Calculated properties

Within HSEsol, MgCd₂Zn₂S₅ (Imm2) (under biaxial strain of +0.5% in the (001) plane) is found to have a theoretical smallest direct gap of 2.719 eV, an energy relative to the unstrained cell of 0.234 meV/atom and a mean in-plane stress, positive in tension of 0.337 GPa.

Within PBEsol, zinc selenide (ZnSe) (Fm3̄m) (under biaxial strain of +3% in the (001) plane) (remark: without LO-TO splitting) is found to have a highest zone-center phonon of 134 cm-1. In experiments on unstrained ZnSe (zincblende, F-43m), the highest zone-centre phonon is 207 cm⁻¹ (Raman scattering).

Sr₂CaSe₃ (P3̄m1) was studied in r2SCAN, where its volume equals 29.3 Å³/atom.

Ga₃AsN₂ (I4̄m2) was studied in r2SCAN, where its density of states within about 0.2 eV of the Fermi level equals 0.073 states/eV per atom.

MgRh5 (R32) (at 3 GPa) was studied in PET-OMAD-S (machine-learned potential), where its volume equals 13.6 Å³/atom.

MgLa₂SnO₆ (R3̄) was studied in PBEsol (remark: without LO-TO splitting), where its highest zone-center phonon equals 665 cm-1. Measurements on MgLa2SnO6 (P21/c) find a highest zone-centre phonon of 668.6 cm⁻¹ (powder, Raman).

Within TM, RbScHgBr₆ (P312) is found to have a volume of 35.9 Å³/atom.

Rb₃AuC₄N₄ (R3c) was studied in r2SCAN+D3(BJ)-ATM, where its mean electronic relative permittivity equals 2.531, its long-wavelength refractive index (mean over directions) equals 1.591 and its birefringence (extraordinary less ordinary index) equals -0.009.

Ba₂SeS₂ (Cmc2₁) was studied in r2SCAN (remark: doubtful), where its electron effective mass equals 0.52 m_e.

AgTlGeCl₆ (P312) was studied in BLYP, where its electron effective mass equals 1.54 m_e.

CrTiSi₃C₅ (P3m1) (under biaxial strain of +0.5% in the (0001) plane) was studied in PBEsol (remark: without LO-TO splitting), where its highest zone-center phonon equals 808 cm-1.

Within MACE-MPA-0 (machine-learned potential), Sc2AsSe (P4/mmm) is found to have an elastic constant C44 of 40.76 GPa, a Poisson's ratio (Hill average) of 0.220, a longitudinal speed of sound in a polycrystal of 5.617 km/s, a transverse speed of sound in a polycrystal of 3.367 km/s and an elastic Debye temperature of 406.3 K.

NaYO2 (P63/mmc) (+2% uniaxial strain along [11-20]) was studied in PBEsol, where its static dielectric constant equals 15.7.

Within DD-r2SCANH, wurtzite-stannite Cu₂CdSiS₄ (external pressure of 10 GPa) is found to have a theoretical band gap of 2.92 eV. Experiment gives Cu2CdSiS4 (Pmn21) at ambient pressure an optical gap of 2.52 eV (at an unstated temperature, by diffuse reflectance spectroscopy).

Ta₂RuCN₂ (Pm) was studied in PBEsol+DMFT, where its largest lasting moment of a d shell in the paramagnet equals 0.186 μB, its largest instantaneous moment of a d shell equals 1.577 μB and its mass enhancement of the quasiparticles equals 1.128.

Within HISS, MgYScCo₂ (I4̄m2) is found to have a theoretical band gap of 0.00 eV.

Within rev-vdW-DF2, HfZr₂Se₃Te₃ (P3m1) (external pressure of 1.5 GPa) is found to have a volume of 26.8 Å³/atom.

Ta₂Nb₂Ru (I4/mmm) was studied in r2SCAN (remark: without LO-TO splitting), where its highest zone-center phonon equals 257 cm-1.

Within G0W0+BSE, Sc₂InN₃ (P3̄m1) is found to have a refractive index at 589 nm with excitons of 3.122.

Within r2SCAN, Li2In2SeS3 (C2) is found to have a mean distance from In to its 4 nearest neighbours of 2.506 Å.

Within HSE06, KNaCdSe2 (I-4m2) (on the lattice of KNaCdTe2) is found to have a theoretical band gap of 1.77 eV.

Mg₂Zn₂SeS₃ (C2) was studied in r2SCAN, where its density equals 3.360 g/cm³, its mean distance to the nearest neighbour equals 2.384 Å, its lattice constant a equals 12.44 Å, its lattice constant b equals 5.613 Å, its lattice constant c equals 5.605 Å and its β of the conventional cell equals 116.5 °.

calcium hexafluoroplumbate (CaPbF₆) (R3̄) was studied in GW (G0W0 from HSE06), where its theoretical smallest direct gap equals 8.145 eV.

PNO (I2₁2₁2₁) (+1.6% uniaxial deformation along [100]) was studied in RS-DDH, where its theoretical smallest direct gap equals 8.684 eV.

zinc blende aluminum arsenide (-1.5% uniaxial deformation along [110]) was studied in r2SCAN, where its lowest optical phonon at the zone centre (negative if imaginary) equals 358.3 cm⁻¹, its mean electronic relative permittivity equals 8.189 and its long-wavelength refractive index (mean over directions) equals 2.862. When unstrained AlAs (sphalerite, F-43m) is measured, the electronic permittivity is 8.16 (extrapolated to high frequency) and the refractive index is 3.2 (at 540 nm).

KAgZnS₂ (P2/c) was studied in r2SCAN, where its hole mass (harmonic mean over directions) equals 0.607 m_e.

Within DD-RSH-CAM, CsRb₂KH₄ (P4/mmm) is found to have a theoretical smallest direct gap of 4.898 eV.

Within LDA, OsP4 (C2221) is found to have a hole mass (harmonic mean over directions) of 0.334 m_e.

Within PET-OMat-S (machine-learned potential), Zr₃FeO (Pm3̄m) (remark: not the ground state) is found to have a shear modulus (Hill average) of 48.35 GPa, a Young's modulus (Hill average) of 128.8 GPa, an elastic constant C11 of 197.4 GPa, an elastic constant C12 of 93.15 GPa, an elastic constant C44 of 45.98 GPa and a Poisson's ratio (Hill average) of 0.332.

Within HISS, Zr₂MoAu (Fm3̄m) (biaxially strained by +3% in the (001) plane, cell otherwise fixed) is found to have a density of states within about 0.2 eV of the Fermi level of 0.763 states/eV per atom, a mean Fermi velocity of 3.903 10⁵ m/s, an energy relative to the unstrained cell of 36.07 meV/atom and a mean in-plane stress, positive in tension of 9.511 GPa.

SrC2 (C2/m) was studied in DD-r2SCANH, where its theoretical band gap equals 4.68 eV.

Zn6Te5S (Cm) (-1% biaxial strain in the (001) plane) was studied in M05-2X, where its theoretical smallest direct gap equals 4.449 eV.